First-principles data

formula  space group  case  lab value  functional  remark  result
Y2PdAg  P4/mmm  -  -  MACE-MPA-0 (machine-learned potential)  -  bulk modulus B 71 GPa
Y2SiS  I41/amd  -  -  HSE06  doubtful: it includes the strain energy of another functional's geometry  formation enthalpy -1.6 eV/atom
Ba4PC  P2/m  -  -  r2SCAN  -  calculated density 3.552 g/cm^3; average nearest-neighbor distance ⟨d_NN⟩ 2.923 angstrom; a 7.793 angstrom; unit-cell edge length b 4.435 angstrom; conventional-cell β 103.9 °; average C-site bond length (6 nearest neighbors) 2.902 angstrom
Mg₃ZnGe₂O₈  No. 8  -  -  HSE06  -  computed E_g 4.5 eV
AgMnO2  C2/m  +2% biaxial strain in the (100) plane  unstrained AgMnO2 (C2/m): band gap 1.43 eV (powder, indirect optical transition)  HISS  not the ground state; doubtful  computed E_g 2.8 eV
Sr2Bi3  Immm  -  -  PET-OMat-S (machine-learned potential)  -  arithmetic mean of the Voigt and Reuss shear moduli 12.87 GPa; Young's modulus (Voigt–Reuss–Hill average) 34.28 GPa; Hill-averaged Poisson ratio 0.332; polycrystalline P-wave velocity 2.636 km/s; isotropic aggregate V_S 1.322 km/s; θ_D from elastic constants 133.5 K
InGa5Sb6  P3m1  -  -  PBEsol  without LO-TO splitting  highest-frequency Γ mode without LO–TO splitting 215 cm-1
K₂PbSeSO₈  No. 160  -  -  LDA  -  electron band mass 0.86 m₀
Co4Ti3Al  Im-3m  on the lattice of Co4Ti3Fe  -  r²SCAN+rVV10  -  density of electronic states g(E) within roughly 0.2 eV on either side of the Fermi level 0.452 states/eV per atom; spin polarisation of the electronic states near the Fermi level 82.20 %; largest local magnetic moment (spin contribution) 1.161 Bohr magnetons
Ta2CoIr3  R-3m  -  -  r2SCAN  -  density of electronic states g(E) within roughly 0.2 eV on either side of the Fermi level 1.235 states/eV per atom; arithmetic mean of the Voigt and Reuss shear moduli 132.6 GPa; Young's modulus (Voigt–Reuss–Hill average) 348.0 GPa; elastic tensor component C11 510.5 GPa; elastic tensor component C12 242.3 GPa; elastic tensor component C13 186.1 GPa
intermetallic Au₂ZnGa₂  No. 164  -  -  r2SCAN  without LO-TO splitting  highest-frequency Γ mode without LO–TO splitting 201 cm-1
intermetallic Cr₃Al  No. 225  -  -  SevenNet-l3i5 (machine-learned potential)  without LO-TO splitting  highest-frequency Γ mode without LO–TO splitting 311 cm-1
MgAlInSe4  Imma  -  -  PET-OMAD-S (machine-learned potential)  -  volume 24 Å^3/atom
Cs₂La₂ZnCdTe₆  No. 38  -  -  LDA  -  electron band mass 0.28 m₀
LiSnF3  R3m  -  -  HSE06+BSE  -  lowest direct exciton binding energy 0.631 eV; E_opt (first bright exciton) 4.436 eV; refractive index at λ = 589 nm from the Bethe–Salpeter equation 1.992
hafnium tantalum gallium nitride (HfTa₃Ga₂N₂)  No. 156  -  -  r2SCAN  -  density of electronic states g(E) within roughly 0.2 eV on either side of the Fermi level 0.346 states/eV per atom
Hg₄S₃Se  No. 139  -  -  PBEsol  -  formation enthalpy -0.1 eV/atom
hafnium chromium nitride (Hf₂CrN₃)  No. 71  -1.5% equibiaxial strain in (001)  -  AM05  -  density of electronic states g(E) within roughly 0.2 eV on either side of the Fermi level 0.308 states/eV per atom; spin polarisation of the electronic states near the Fermi level -20.50 %; largest local magnetic moment (spin contribution) 2.307 Bohr magnetons
Ba2CoAuN  P4/mmm  -  -  HSE06  -  volume 23 Å^3/atom
beryllium zinc sulfide (BeZn₄S₅)  No. 119  -  -  PET-OMAD-S (machine-learned potential)  -  volume 18 Å^3/atom
Zn₄HgSeTe₄  No. 82  -  -  r²SCAN+rVV10  -  computed E_g 1.2 eV
potassium lanthanum iron oxide (KLa₂FeO₆)  No. 148  -  -  AM05  -  largest local magnetic moment (spin contribution) 2.364 Bohr magnetons
ilmenite-type sodium niobium oxide  -  -  NaNbO3 (Pbcm): formation enthalpy -1315.9 kJ/mol (298 K)  r2SCAN  -  formation enthalpy -2.7 eV/atom
TaNbN  P-3m1  -  -  PET-MAD-S 1.6 (machine-learned potential)  -  volume 14 Å^3/atom